* C26H12Br4FeO2S12 (space group C2/c, no. 15), biaxial ε_∥ = -1%, (001) plane: DFT-LDA calculated band-gap energy 0.00 eV
* α-SeSn (space group Pnma, no. 62), +1.2% shear, axes [100] and [010]: DD-RSH-CAM calculated band-gap energy 0.96 eV; vs expt.: unstrained SeSn (orthorhombic (GeS-type, Pnma)): band gap 0.89 eV (single crystal, 300 K, optical absorption)
* 4H-CSi, +4.5% shear, axes [1-100] and [11-20]: DD-r2SCANH calculated band-gap energy 3.03 eV; vs expt.: unstrained CSi (4H, P63mc): band gap 3.28 eV (300 K)
* tetragonal CsO2, biaxial ε_∥ = +2.4%, (001) plane: r2SCAN meta-GGA calculated band-gap energy 0.00 eV
* Mg3SnY4 (space group R-3m, no. 166), uniaxial strain ∥ [11-20]: -1.6%: r2SCAN meta-GGA calculated band-gap energy 0.00 eV
* Cu3Lu3S5Se (space group P31m, no. 157), +4.5% shear, axes [1-100] and [11-20]: DSH calculated band-gap energy 2.80 eV
* PbSe2Sn (space group P21/m, no. 11), in the PbSnS2 lattice: GW (G0W0 from HSE06) calculated band-gap energy 0.26 eV
* Hf3SiO (space group Cmcm): HSE06 hybrid DFT calculated band-gap energy 0.00 eV
* CdNa6Sn2 (space group C2/m, no. 12): AM05 calculated band-gap energy 0.00 eV
* C4H4As8 (space group P21/c): r2SCAN+D3(BJ) calculated band-gap energy 0.51 eV
* α-quartz GeO2 (space group P3121, no. 152): MN12-SX calculated band-gap energy 5.23 eV; vs expt.: band gap 6.6 eV (hexagonal, quartz type)
* PoZr (space group P63/mmc, no. 194), uniaxial strain ∥ [1-100]: +0.5%: DFT (PBEsol) calculated band-gap energy 0.00 eV
* alpha-N (space group Pa-3), at 4 GPa: DFT-LDA calculated band-gap energy 6.37 eV; vs expt.: N2 (Pa-3): optical gap 8.5 eV (film, 6 K, VUV absorption)
* Pt2NiSi3 (space group R3m), -3% biaxial strain in the (11-20) plane: DFT-LDA calculated band-gap energy 0.00 eV
* C10H6O6 (space group C2/c), at 1 GPa: GW (G0W0 from HSE06) calculated band-gap energy 4.92 eV
* C2Hf2TiW3 (space group P3m1, no. 156), biaxial ε_∥ = +0.75%, (0001) plane: SCAN+rVV10 calculated band-gap energy 0.00 eV
* BGa3P4 (space group I-42m, no. 121), external pressure of 12 GPa: HSE06 hybrid DFT calculated band-gap energy 1.71 eV
* Ru2AgCu4 (space group R3m), +2.25% biaxial strain in the (0001) plane, other dimensions held: DFT (PBEsol) calculated band-gap energy 0.00 eV
* BiO2S3SbSr2 (space group P-1, no. 2), P-1 ordered phase, 60% dissimilar pairs: DFT (PBEsol) (remark: doubtful: it relaxed to a cell whose proportions differ from the given one's by over 8%) calculated band-gap energy 1.13 eV
* FGeO3PbTl (space group P-6m2, no. 187): LAK calculated band-gap energy 2.58 eV
* PtS6Te2 (space group C2/m, no. 12), uniaxial strain ∥ [010]: -0.75%: HSE06+D3 calculated band-gap energy 1.40 eV
* LaAg2O4 (space group I41/a), +0.75% biaxial strain in the (001) plane: vdW-DF2 calculated band-gap energy 0.00 eV
* hexagonal NiO3Sr (space group P63/mmc, no. 194), biaxial ε_∥ = +2.4%, (11-20) plane: DD-RSH-CAM calculated band-gap energy 4.02 eV
* AgF6KNaRb (space group F-43m, no. 216): HSE06 hybrid DFT calculated band-gap energy 0.00 eV